Computed values

We ran r²SCAN+D3(BJ) on a Te dopant on a Cl site in alpha-beryllium chloride (Ibam) (dopant: Te, 12.5%) and found that its unit-cell edge length a is 5.287 Å, its unit-cell edge length b is 10.31 Å, its unit-cell parameter c is 5.281 Å, its average of the 2 shortest interatomic distances from the doping site is 2.423 Å and its volume change per atom is 10.68 %.
When Ba2Sb(100) surface (I4/mmm) (10.6 Å thick film) is calculated with DFT (LDA), the vacuum work function is 0.91 eV.
We ran PET-OMat-S (machine-learned potential) on CaCdSi2O6 (C2/c) and found that its cell volume per atom is 12.8 Å3/atom.
We ran DFT (LDA) on Mo3CrN4 (P-3m1) (remark: doubtful: it includes the strain energy of another functional's geometry) and found that its formation energy is -0.86 eV/atom.
When In3Al2As4P (Imm2) is calculated with DFT-PBE, the hole effective mass (harmonic mean over directions) is 0.096 mₑ and the energy of mixing ΔE_mix (reference states: In3Al2As5 and In3Al2P5, both in space group Imm2) is 7.225 meV atom⁻¹.
We ran RPBE on Sc2ZnS4 (Fd-3m) (remark: doubtful: it includes the strain energy of another functional's geometry) and found that its formation energy is -1.52 eV/atom.
We ran DFT-PBEsol on silicon carbide (Cmc21) (+2% biaxial strain in the (11-20) plane) and found that its calculated largest eigenvalue gap in the neighborhood of the Fermi level is 1.886 eV and its calculated gap between the highest occupied and lowest unoccupied levels is 1.886 eV. Experiment gives unstrained SiC (6H, P63mc) a band gap of 3.0 eV (indirect).
When cobalt aluminide(100) surface (Pmmn) (5.4 Å thick film) is calculated with DFT-PBE, the magnetic moment is 0.46 μB/atom.
When ordered CoGe0.5Si0.5 (P21) is calculated with DFT-PBEsol, the shortest interatomic contact is 2.311 Å.
We ran DFT (LDA) on a Si dopant on an Al site (site 8 of 8) in ordered AlSe0.875S0.125 (Cm) (site fraction 1/16) and found that its calculated largest eigenvalue gap in the neighborhood of the Fermi level is 0.961 eV and its calculated gap between the highest occupied and lowest unoccupied levels is 0.000 eV.
When a sheet of GaSe (P-6m2) (4 layers) is calculated with HSE06@PBE, the calculated VBM–CBM gap is 1.81 eV. Measurements on GaSe (single tetralayer (Se-Ga-Ga-Se), P-6m2) find an optical gap of 3.3 eV (monolayer, cathodoluminescence).
We ran DFT-PBEsol on GeSi2O6 (C2) and found that its cell volume per atom is 13.1 Å3/atom.